Calculated properties

According to LDA, Mn₃SSe₂ [C2/m] has a largest spin moment on one atom of 3.891 μB.
Experiment gives ScN (Fm-3m) a highest zone-centre phonon of 340.7 cm⁻¹ (film, spectroscopic ellipsometry). According to PBEsol, rock-salt ScN ([110]–[001] shear strain: +2.25%) (remark: without LO-TO splitting) has a top optical phonon of 309 cm-1.
According to PBE, VLi₃Te₃S [R3m] has a computed band gap of 0.87 eV.
As measured, CoKO2 (P4/nmm) has a volume of 14.36 Å³/atom (diffraction). At the PET-OMat-S+D3(BJ) (machine-learned potential) level, CoKO₂ [Cmme] shows a volume of 14.4 Å³/atom.